First-principles data

1. tellurium (Te) (P3$_1$21), uniaxial strain ε = +2.4% along [0001]: hybrid DFT (HSE06) lattice parameter along the a axis 4.572 Å, lattice parameter c 5.941 Å, theoretical density 5.910 g/cm^3, mean nearest-neighbour distance 2.807 Å, shortest center-to-vertex distance in the Te coordination polyhedron 2.807 Å, maximum first-shell bond length around tellurium 2.807 Å [experimental value: unstrained Te (P3221): a = 4.456, c = 5.928 Å (293 K, selected value from a critical compilation); unstrained Te (hexagonal (trigonal symmetry), P3121): density = 6.24 g/cm³ (298 K)]
2. Nb$_2$SiC (P6$_3$/mmc): DFT (r2SCAN) lattice parameter along the a axis 3.227 Å, lattice parameter c 12.33 Å, theoretical density 6.745 g/cm^3, mean nearest-neighbour distance 2.324 Å
3. intermetallic FePtPdNi (Pmm2), ε$_{biax}$ = -3.6% in the (100) plane: DFT-PBEsol lattice parameter along the a axis 3.925 Å, cell length b 3.638 Å, lattice parameter c 10.64 Å, theoretical density 13.64 g/cm^3, mean nearest-neighbour distance 2.508 Å, shortest center-to-vertex distance in the Ni coordination polyhedron 2.453 Å
4. silver bismuth telluride (AgBiTe$_2$) (R$\bar{3}$m), initialized in the R$\bar{3}$m phase: DFT (r2SCAN) lattice parameter along the a axis 4.408 Å, lattice parameter c 21.12 Å, theoretical density 8.017 g/cm^3, mean nearest-neighbour distance 3.063 Å, shortest distance between bismuth and a neighbouring atom 3.161 Å [experimental value: AgBiTe2 (phase not stated): density = 8.14 g/cm³ (X-ray density)]
5. C9H5N (P-1), at 2 GPa: r2SCAN+D3(BJ) lattice parameter along the a axis 3.548 Å, cell length b 8.412 Å, lattice parameter c 10.02 Å, theoretical density 1.482 g/cm^3, mean nearest-neighbour distance 1.146 Å, shortest center-to-vertex distance in the H coordination polyhedron 1.079 Å
6. AgAuZnSiS4 (I-4), -1% biaxial strain in the (001) plane: hybrid DFT (HSE06) lattice parameter along the a axis 5.246 Å, lattice parameter c 11.98 Å, theoretical density 5.302 g/cm^3, mean nearest-neighbour distance 2.265 Å, shortest center-to-vertex distance in the S coordination polyhedron 2.137 Å, maximum first-shell bond length around sulfur 2.552 Å
7. CSe2 (P42/mnm), at 2 GPa: HSE06+D3 lattice parameter along the a axis 5.205 Å, lattice parameter c 5.857 Å, theoretical density 3.558 g/cm^3, mean nearest-neighbour distance 1.681 Å, average distance from the Se site to the atoms in its nearest-neighbour shell 1.681 Å
8. Mn3Sn (P63/mmc): DFT-PBEsol lattice parameter along the a axis 5.366 Å, lattice parameter c 4.248 Å, theoretical density 8.887 g/cm^3, mean nearest-neighbour distance 2.495 Å, shortest center-to-vertex distance in the Mn coordination polyhedron 2.430 Å, maximum first-shell bond length around manganese 2.936 Å
9. C$_{46}$H$_{26}$Br$_6$N$_8$O$_{12}$ (P$\bar{1}$), pressure: 3 GPa: rVV10 lattice parameter along the a axis 9.802 Å, cell length b 9.261 Å, lattice parameter c 11.79 Å, theoretical density 2.329 g/cm^3, mean nearest-neighbour distance 1.222 Å, shortest center-to-vertex distance in the N coordination polyhedron 1.068 Å
10. V2Au (C2/m): DFT (r2SCAN) lattice parameter along the a axis 9.364 Å, cell length b 3.171 Å, lattice parameter c 6.196 Å, theoretical density 11.32 g/cm^3, mean nearest-neighbour distance 2.552 Å, angle between the a and c axes of the conventional cell 107.6 degrees
11. Ag6GeSO8 (I41/amd), -0.5% biaxial strain in the (001) plane: DFT (r2SCAN) lattice parameter along the a axis 6.944 Å, lattice parameter c 18.40 Å, theoretical density 6.587 g/cm^3, mean nearest-neighbour distance 1.860 Å, shortest center-to-vertex distance in the Ge coordination polyhedron 1.766 Å, maximum first-shell bond length around germanium 1.766 Å [experimental value: unstrained Ag6GeSO8 (I41/amd): a = 7.149, c = 18.063 Å (diffraction)]
12. In4N2PAs (Pmm2): DFT (r2SCAN) lattice parameter along the a axis 3.894 Å, cell length b 7.803 Å, lattice parameter c 5.472 Å, theoretical density 5.924 g/cm^3, mean nearest-neighbour distance 2.319 Å, shortest center-to-vertex distance in the N coordination polyhedron 2.247 Å
13. TiSn$_2$Pt$_2$Se$_{10}$ (titanium tin platinum selenide) (C2/m): r2SCAN+D3(BJ) lattice parameter along the a axis 32.32 Å, cell length b 3.734 Å, lattice parameter c 5.917 Å, theoretical density 6.815 g/cm^3, mean nearest-neighbour distance 2.558 Å, angle between the a and c axes of the conventional cell 90.11 degrees
14. HfFe$_2$B$_2$ (hafnium iron boride) (I4/mmm), ε$_{biax}$ = -0.75% in the (001) plane: DFT-PBEsol lattice parameter along the a axis 3.345 Å, lattice parameter c 8.938 Å, theoretical density 10.36 g/cm^3, mean nearest-neighbour distance 2.100 Å, shortest center-to-vertex distance in the Hf coordination polyhedron 2.541 Å, maximum first-shell bond length around hafnium 2.791 Å
15. C$_{30}$H$_{12}$O$_4$ (P$\bar{1}$): HSE06+D3 lattice parameter along the a axis 9.085 Å, cell length b 9.343 Å, lattice parameter c 11.97 Å, theoretical density 1.615 g/cm^3, mean nearest-neighbour distance 1.212 Å, shortest center-to-vertex distance in the H coordination polyhedron 1.076 Å [experimental value: a = 9.009, b = 9.437, c = 12.056 Å (single crystal, 298 K, synchrotron single-crystal X-ray diffraction, on the paper's own axes)]
16. V2Nb7 (C2/m), at 2 GPa: DFT (r2SCAN) lattice parameter along the a axis 13.41 Å, cell length b 4.531 Å, lattice parameter c 5.350 Å, theoretical density 8.246 g/cm^3, mean nearest-neighbour distance 2.751 Å, ⟨d⟩ from the V site to its 8 NNs 2.781 Å
17. intermetallic Co$_3$Au$_3$Sn$_2$ (Pm): DFT-PBEsol lattice parameter along the a axis 5.331 Å, cell length b 4.256 Å, lattice parameter c 5.490 Å, theoretical density 13.40 g/cm^3, mean nearest-neighbour distance 2.608 Å, angle between the a and c axes of the conventional cell 91.37 degrees
18. IrLa4SeS2 (P2/m), -2.4% uniaxial strain along [001]: DFT (r2SCAN) lattice parameter along the a axis 7.424 Å, cell length b 4.194 Å, lattice parameter c 7.295 Å, theoretical density 6.913 g/cm^3, mean nearest-neighbour distance 2.939 Å, shortest center-to-vertex distance in the La coordination polyhedron 2.885 Å
19. Mn4FeRu3Ni4Ga4 (P-43m): DFT (r2SCAN) lattice parameter along the a axis 5.846 Å, theoretical density 9.078 g/cm^3, mean nearest-neighbour distance 2.506 Å, shortest center-to-vertex distance in the Ni coordination polyhedron 2.514 Å, maximum first-shell bond length around nickel 2.923 Å
20. silicon ditelluride (SiTe$_2$) (I4/mcm), pressure: 4.5 GPa: DFT (r2SCAN) lattice parameter along the a axis 6.481 Å, lattice parameter c 7.024 Å, theoretical density 6.378 g/cm^3, mean nearest-neighbour distance 2.897 Å, shortest center-to-vertex distance in the Si coordination polyhedron 3.016 Å, maximum first-shell bond length around silicon 3.016 Å [experimental value: SiTe2 (phase not stated) at ambient pressure: density = 4.39 g/cm³]
21. MgCd$_2$Te$_3$ (magnesium cadmium telluride) (Cc): hybrid DFT (HSE06) lattice parameter along the a axis 7.993 Å, cell length b 13.85 Å, lattice parameter c 7.999 Å, theoretical density 5.031 g/cm^3, mean nearest-neighbour distance 2.810 Å, angle between the a and c axes of the conventional cell 109.5 degrees
22. CsAgAu$_2$Se$_2$ (cesium silver gold selenide) (C2/m), ε$_{biax}$ = +1.6% in the (001) plane: hybrid DFT (HSE06) lattice parameter along the a axis 10.48 Å, cell length b 6.671 Å, lattice parameter c 6.022 Å, theoretical density 6.273 g/cm^3, mean nearest-neighbour distance 2.681 Å, shortest center-to-vertex distance in the Ag coordination polyhedron 2.524 Å
23. Sr$_3$NiN$_2$O (P4/mmm), ε$_{biax}$ = -0.75% in the (001) plane: DFT (r2SCAN) lattice parameter along the a axis 3.751 Å, lattice parameter c 8.834 Å, theoretical density 4.883 g/cm^3, mean nearest-neighbour distance 2.219 Å, shortest center-to-vertex distance in the N coordination polyhedron 1.749 Å, maximum first-shell bond length around nitrogen 1.749 Å
24. Ta$_2$PdS$_6$ (tantalum palladium sulfide) (C2/m), ε$_{biax}$ = +1.5% in the (001) plane: r2SCAN+D3(BJ) lattice parameter along the a axis 12.01 Å, cell length b 3.326 Å, lattice parameter c 9.971 Å, theoretical density 6.132 g/cm^3, mean nearest-neighbour distance 2.403 Å, shortest center-to-vertex distance in the Ta coordination polyhedron 2.488 Å [experimental value: Ta2PdS6 (C2/m): a = 11.787, b = 3.272, c = 9.971 Å (diffraction, on the paper's own axes)]